Simulation summary

compound  space group  system  measured  theory  result
Cu2FeO2(BO3)  P21/c  -  -  r2SCAN+U  volume per atom 10 Å3/atom
chalcopyrite ZnGeP2  #122  -  formation enthalpy = -96.7 kJ/mol  r²SCAN  E_form -0.3 eV/atom
Cs2LiGaF6  #164  -  -  HSE06  calculated energy gap 8.8 eV
ThB2C  #166  -  -  the RPA on the volume (on r2SCAN's orbitals)  RPA atomic volume 12.28 Å3/atom
NaAcS2  I41/amd  (100) surface  -  r2SCAN+rVV10  γ_surf 0.5 J/m2
Rb2AgVS4  #70  -  -  HSE06  calculated lowest direct bandgap 2.48 eV; calculated band gap in the presence of spin-orbit coupling 2.36 eV
(110) PdCu3Au4 surface  #123  -  -  r²SCAN  work function φ 5.0 eV
BaNiZn2  #63  -  -  r²SCAN  volume per atom 22 Å3/atom
C14H9N2Cl  #4  -  -  r2SCAN+D4  net spin moment 0.0 μB per atom
(201) Y4Ni3C5 surface  #12  no spin  -  r²SCAN  γ_surf 1.4 J/m2
Cs2LiAlF6  #164  -  -  r²SCAN  bulk modulus B0 30 GPa
Ba3Nb5O15  #127  -  -  PBEsol+DMFT at 600 K  magnetic-ion contribution to the states at the poorer edge of the DMFT gap (0 if there is no gap or a wide band sets it) 0.00 %
NiGeO2  #4  -  -  r2SCAN+U  maximum on-site magnetic moment 1.54 μB; saturation magnetic polarisation Js 0.00 T; min(E_non-FM) − EFM -33 meV per magnetic atom
orthorhombic KClO4  -  -  -  r²SCAN  net spin moment 0.0 μB per atom
SrCl2F8  #97  -  -  HSE06  calculated energy gap 5.4 eV
(010) Ti8O13 surface  #12  -  -  r²SCAN  γ_surf 1.1 J/m2
MgMn8Si10O30  #1  -  -  r²SCAN  volume per atom 11 Å3/atom
Cu2V2O7  #2  -  -  r2SCAN+U  net spin moment 0.0 μB per atom
Sc5S2  #15  -  -  r²SCAN  net spin moment 0.0 μB per atom
hexagonal Sc3In  P63/mmc  (10-10) surface  -  r²SCAN  work function φ 3.9 eV
Li3SrPd  #11  -  -  r²SCAN  net spin moment 0.0 μB per atom
liberite (Li2BeSiO4)  -  -  -  derived from diffusion Monte Carlo on cohesion (with LDA's fixed nodes) and from the RPA on formation and cohesion (on r2SCAN's orbitals)  amount by which the random phase approximation underestimates the cohesive energy 0.25 eV/atom
ordered Ta0.5Nb0.5O2  #4  -  -  r²SCAN  shear modulus G 88 GPa; elastic modulus 236 GPa
Al11O15N  #1  -  -  r2SCAN+rVV10  E_form -3.2 eV/atom
(012) MnFeGa2 surface  #47  -  -  r²SCAN  γ_surf 1.2 J/m2
K5SnAs3  #14  -  -  r2SCAN+rVV10  E_form -0.6 eV/atom
3R-La2Ni7  -  -  -  r²SCAN  shear modulus G 48 GPa; elastic modulus 128 GPa
double perovskite Ba2NiWO6  -  -  -  r2SCAN+DMFT at 600 K  relative contribution of one type of magnetic ion to the states at the poorer band edge (DMFT) 0.00 %
MgHf2  #194  -  -  r²SCAN  E_form 0.1 eV/atom
GdAlO3 perovskite  #62  -  optical gap = 7.08 eV (host exciton energy)  HSE06  calculated energy gap 6.8 eV
alpha′-NaV2O5  -  u: 10.5, double counting: following, bands: pbesol, kelvin: 600  -  PBEsol+DMFT at 600 K with U = 10.5 eV  magnetic-ion contribution to the states at the poorer edge of the DMFT gap (0 if there is no gap or a wide band sets it) 0.00 %
(310) MgGa surface  #88  -  -  GGA-PBEsol  work function φ 3.8 eV